Computed values

Compound  Space group  Case  Method  Remark  Result  experiment
TiWGe2  P4mm  -  PBEsol  -  theoretical density 10.26 g/cm^3; average distance from each atom to its closest neighbor 2.667 Å; cell length a 3.367 Å; unit-cell edge length c 5.382 Å; average distance from the W site to its 10 nearest neighbors 2.720 Å  -
wurtzite SiC  -  +1% (0001) biaxial strain  PBEsol  -  bulk modulus B 208 GPa  unstrained SiC (β (3C), F-43m): bulk modulus = 225 GPa (298 K, from elastic constants)
YScAl2N4  R-3m  -  r2SCAN  doubtful: it includes the strain energy of another functional's geometry  ΔEf -1.61 eV/atom  -
Al2AsSb  P-4m2  -1% (001) biaxial strain  rSCAN  -  strain energy 1.716 meV atom⁻¹; mean biaxial stress (tension positive) -1.056 GPa  -
Na2HgS2  I4/mmm  -  PBEsol  -  lowest optical phonon frequency at Γ (imaginary shown as negative) 14.19 1/cm; mean electronic dielectric constant ε∞ 4.072; long-wavelength index of refraction (isotropic average) 2.018  -
NbCu  P63/mmc  -  r2SCAN  -  volume 16.5 Å³/atom  -
SiGeO4  Cmmm  -  PBEsol  -  polycrystalline shear modulus in the Voigt-Reuss-Hill approximation 168.7 GPa; VRH Young's modulus 417.0 GPa; νH 0.236; aggregate compressional wave velocity VP 9.582 km/s; vt (polycrystal) 5.635 km/s  -
Cu2AlInTe4  I-4  -  LDA  -  volume 27.3 Å³/atom  -
hexagonal TiB2  -  -  PET-OMat-S (machine-learned potential)  -  volume 8.6 Å³/atom  volume = 8.59 Å³/atom (diffraction)
CaZn2Sb2  P-3m1  -  PBEsol  without LO-TO splitting  maximum zone-center phonon frequency (no LO-TO splitting) 185 1/cm  -
TiAl2  Cmcm  -  PET-OMAD-S (machine-learned potential)  -  volume 15.8 Å³/atom  TiAl2 (Cmmm): volume = 16.09 Å³/atom (diffraction)
BAl2As3  P3m1  -  LDA  doubtful: it includes the strain energy of another functional's geometry  ΔEf -0.15 eV/atom  -